Calculated properties

| crystal | space group | theory | result | lab value |
|---|---|---|---|---|
| ThGeO4 | I41/amd | r2SCAN shifted to the HSE06 gap | ordinary-ray index of refraction at a wavelength of 589 nm 1.87; refractive index at 589 nm for light polarized along c 1.93 | refractive index 1.954 (at 589 nm, along c, polarizing microscope) |
| Co3NiO8 | Cmc21 | r2SCAN+U shifted to the HSE06 gap | refractive index at 589 nm for light polarized along a 4.08; b-axis refractive index at 589 nm 3.89; refractive index at 589 nm for light polarized along c 4.49 | - |
| AuGdLa2O6 | P-1 | r2SCAN shifted to the HSE06 gap | refractive index for 589 nm light polarised at an angle of 36° to the a-axis 2.03; 589 nm refractive index for polarization 37° off the c-axis 2.22; index of refraction at 589 nm along a principal axis tilted 34° from b 2.28 | - |
| CeSrLiS3 | Pnma | r2SCAN shifted to the HSE06 gap | refractive index at 589 nm for light polarized along a 2.26; b-axis refractive index at 589 nm 2.24; refractive index at 589 nm for light polarized along c 2.26 | - |
| PtCaH6 | R-3m | r2SCAN shifted to the HSE06 gap | ordinary-ray index of refraction at a wavelength of 589 nm 2.27; refractive index at 589 nm for light polarized along c 2.31 | - |
| Na4CmO4 | C2/m | r2SCAN shifted to the HSE06 gap | 589 nm refractive index for polarization 29° off the c-axis 1.63; index of refraction at 589 nm along a principal axis tilted 17° from b 1.83; refractive index for 589 nm light polarised at an angle of 56° to the a-axis 2.11 | - |
| C13H17N3O | P21 | r2SCAN+rVV10 shifted to the HSE06 gap | b-axis refractive index at 589 nm 1.61; refractive index for 589 nm light polarised at an angle of 22° to the a-axis 1.78; 589 nm refractive index for polarization 26° off the c-axis 1.82 | - |
| C18H14FNO4 | P21 | r2SCAN+rVV10 shifted to the HSE06 gap | refractive index for 589 nm light polarised at an angle of 22° to the a-axis 1.64; b-axis refractive index at 589 nm 1.81; 589 nm refractive index for polarization 28° off the c-axis 1.90 | - |
| Mn6Sr12O23 | P-1 | r2SCAN+U shifted to the HSE06 gap | 589 nm refractive index for polarization 44° off the c-axis 2.30; refractive index at 589 nm for light polarized along a 2.39; 589 nm refractive index for polarization 47° off the c-axis 2.40 | - |
| C5H14AsNO4 | P21 | r2SCAN+rVV10 shifted to the HSE06 gap | 589 nm refractive index for polarization 4° off the c-axis 1.58; b-axis refractive index at 589 nm 1.59; 589 nm index of refraction with vibration direction approximately normal to (100) 1.61 | - |
| Ag3BrCl4 | Cc | r2SCAN+rVV10 shifted to the HSE06 gap | n(589 nm) for E ⊥ bc 1.35; b-axis refractive index at 589 nm 1.66; refractive index at 589 nm for light polarized along c 1.52 | - |
| MgO | Ibam | r2SCAN shifted to the HSE06 gap | refractive index at 589 nm for light polarized along a 1.66; b-axis refractive index at 589 nm 1.65; refractive index at 589 nm for light polarized along c 1.64 | MgO (Fm-3m): refractive index 1.74 (at 589 nm); MgO (periclase, Fm-3m): refractive index 1.73 (single crystal, visible) |
| HgZn2PuO6 | P1 | r2SCAN shifted to the HSE06 gap | refractive index for 589 nm light polarised at an angle of 57° to the a-axis 2.22; index of refraction at 589 nm along a principal axis tilted 52° from b 2.23; 589 nm refractive index for polarization 25° off the c-axis 2.42 | - |
| UK4S5 | I4 | r2SCAN shifted to the HSE06 gap + SOC | ordinary-ray index of refraction at a wavelength of 589 nm 2.46; refractive index at 589 nm for light polarized along c 2.34 | - |
| AgSbF4 | I41md | r2SCAN shifted to the HSE06 gap | ordinary-ray index of refraction at a wavelength of 589 nm 1.71; refractive index at 589 nm for light polarized along c 1.79 | - |
| alpha-Bi2B8O15 | - | r2SCAN shifted to the HSE06 gap + SOC | b-axis refractive index at 589 nm 1.72; refractive index for 589 nm light polarised at an angle of 27° to the a-axis 1.73; 589 nm refractive index for polarization 12° off the c-axis 1.82 | - |